{"formula": "CuSr₂Si₂O₇", "sg": "P4̄2₁m, #113", "xc": "r²SCAN", "calculated band gap E_g [eV]": 1.4}
{"formula": "PtNiMn₂", "sg": "P4/mmm, #123", "xc": "r²SCAN", "magnetic moment [μ_B/atom]": 0.0}
{"formula": "Mn₂CaSi₂", "sg": "I4/mmm, #139", "xc": "r²SCAN", "formation energy per atom [eV per atom]": -0.5}
{"formula": "Cu₄RbAs₂", "sg": "R3̄m, #166", "case": "NSP calculation", "xc": "r²SCAN", "formation energy per atom [eV per atom]": -0.2}
{"formula": "PdCo₂La₂P₄", "sg": "P4̄m2, #115", "xc": "r²SCAN", "volume per atom [Å^3/atom]": 17}
{"formula": "LiLuW2O8", "sg": "C2", "xc": "r2SCANh", "magnetic moment [μ_B/atom]": 0.0}
{"formula": "SnRb₆I₁₀", "sg": "P3̄1c, #163", "xc": "HSE06, on r2SCAN+rVV10's cells", "HSE06 band gap volume deformation potential [eV]": 2.47, "HSE06 bandgap pressure coefficient dE_g/dP [meV per GPa]": -174.9}
{"formula": "YBH₆", "sg": "P3̄, #147", "xc": "PBE", "volume per atom [Å^3/atom]": 10}
{"formula": "Cr₂CsBr₇", "sg": "Fdd2, #43", "xc": "PBE", "formation energy per atom [eV per atom]": -1.0}
{"formula": "Mn₃B₂O₆", "sg": "C2/m, #12", "xc": "r2SCAN+U", "volume per atom [Å^3/atom]": 11, "lab value": "Mn3B2O6 (Pnnm): volume 10.35 Å³/atom (diffraction)"}
{"formula": "NiAs-type TiAs", "xc": "r²SCAN", "magnetic moment [μ_B/atom]": 0.0}
{"formula": "ZrCs₂F₆", "sg": "P3̄m1, #164", "xc": "PBE0", "volume per atom [Å^3/atom]": 21, "lab value": "volume 19.81 Å³/atom (diffraction)"}
{"formula": "Hf3TeSe2S3", "sg": "Cmc21", "xc": "r2SCAN+rVV10", "formation energy per atom [eV per atom]": -1.6}
{"formula": "NbMn₂La₃O₉", "sg": "P321, #150", "xc": "r2SCAN+U", "smaller of the donor d-orbital contribution to the VBM and the acceptor d-orbital contribution to the CBM [%]": 50}
{"formula": "TlNO₃", "sg": "Pnma, #62", "xc": "r2SCAN+rVV10", "K_0 [GPa]": 27}
{"formula": "TlSm₃C", "sg": "Pm3̄m, #221", "xc": "the free ion's multiplets", "300 K effective moment of the f-block ion in the free-ion limit [μB]": 1.6}